DFT results

Task: estimate the DFT (PBEsol) result for CoCuPd$_{8}$ (space group Cmmm).
Answer: net magnetic moment 0.39 μB per atom

Q: What does DFT (PBEsol) give for CsRbPb$_{2}$I$_{6}$ (space group Pmn2$_{1}$)?
A: The volume is 42.8 Å³ per atom.

Q: What does r2SCAN meta-GGA give for Sc$_{4}$LaBi$_{3}$O$_{12}$ (space group P1)?
A: The mean electronic relative permittivity is 5.147 and the long-wavelength refractive index (mean over directions) is 2.269.

Task: estimate the PET-MAD-S 1.6 (machine-learned potential) result for Cs$_{4}$Mg$_{2}$Cd$_{2}$As$_{3}$P (space group Fmm2) (remark: without LO-TO splitting).
Answer: highest zone-center phonon frequency 264 cm⁻¹

Task: estimate the r2SCAN meta-GGA result for CsAg$_{2}$Cl$_{3}$ (space group Immm) (same cell size and shape as RbAg$_{2}$Cl$_{3}$).
Answer: static dielectric constant 7.1

Q: What does optB88-vdW give for AlPO$_{4}$ (space group P2$_{1}$) (+2.4% equibiaxial strain in (001))?
A: The calculated band gap is 5.31 eV.
Experimentally, unstrained AlPO4 (phase not stated) has an optical gap of 8.1 eV.

Task: estimate the r²SCAN0 result for HgZnSe$_{2}$ (space group R3m).
Answer: calculated band gap 1.46 eV

Task: estimate the DFT (PBEsol) result for La2AsO2 (space group I4/mmm).
Answer: volume 20.8 Å³ per atom

Task: estimate the r²SCAN+SOC result for Hf$_{4}$RhZn (space group P4/mmm).
Answer: formation energy -0.44 eV per atom

Q: What does optPBE-vdW give for B1 AlN?
A: The volume is 8.5 Å³ per atom.
Experimentally, AlN (P63mc) has a volume of 10.43 Å³/atom (diffraction).

Task: estimate the optB88-vdW result for LaIr$_{3}$Pt$_{2}$ (space group P6/mmm).
Answer: formation energy -0.54 eV per atom

Task: estimate the r2SCAN meta-GGA result for V$_{3}$Sb (space group Pm$\bar{3}$n) (same cell size and shape as V$_{3}$Ge).
Answer: mean distance to the nearest neighbour 2.438 Å and mean distance from the Sb site to its 12 nearest neighbours 2.647 Å

Q: What does evGW0@PBEsol give for AgHS (space group Aem2) (+0.75% equibiaxial strain in (100))?
A: The calculated smallest direct gap is 3.911 eV.

Q: What does QSGW give for InAlP$_{2}$ (space group P3m1) (-1.5% [0001] uniaxial strain)?
A: The calculated smallest direct gap is 2.733 eV.
In experiments on In0.5Al0.5P (zincblende random alloy, F-43m), the smallest direct gap is 2.6 eV (film, low-temperature optical absorption).

Task: estimate the HISS result for Ba$_{4}$ZnAu (space group P4/mmm).
Answer: density of states within about 0.4 eV of the Fermi level 1.166 states/eV per atom and highest zone-centre vibration of the computed cell 98.53 cm⁻¹

Q: What does HSE06 hybrid DFT give for CdVAlO$_{4}$ (space group Imma)?
A: The largest spin moment on one atom is 1.669 μB.

Q: What does HSE06 hybrid DFT give for Al5P4Sb (space group I-4)?
A: The highest zone-centre vibration of the computed cell is 433.6 cm⁻¹.

Q: What does AK13 give for CsRb$_{5}$OTe$_{2}$ (space group Cm)?
A: The mean electron effective mass is 0.87 electron masses.

Q: What does MACE-MPA-0 (machine-learned potential) give for Ti$_{4}$ZnInC$_{2}$ (space group P$\bar{6}$m2) (remark: without LO-TO splitting)?
A: The highest zone-center phonon frequency is 521 cm⁻¹.

Q: What does B1WC give for Sr$_{3}$CaBr$_{8}$ (space group I4/mmm)?
A: The calculated band gap is 5.11 eV.

Task: estimate the HSE06 hybrid DFT result for Ga$_{5}$AlP$_{4}$Bi$_{2}$ (space group Pmm2).
Answer: calculated band gap 0.34 eV

Q: What does HSE06 hybrid DFT give for AuSn (space group Pnma) (remark: without LO-TO splitting)?
A: The highest zone-center phonon frequency is 140 cm⁻¹.

Task: estimate the SG4 result for AlRh (space group I4$_{1}$/amd) (same cell size and shape as AlCu) (remark: doubtful).
Answer: resistivity times mean free path, ρλ (along c) 7.228 10⁻¹⁶ Ω m²

Task: estimate the r²SCAN+D3(BJ) result for NaAgF$_{2}$ (space group P2$_{1}$/m).
Answer: lowest optical phonon at the zone centre (negative if imaginary) 66.03 cm⁻¹, mean electronic relative permittivity 2.893 and long-wavelength refractive index (mean over directions) 1.701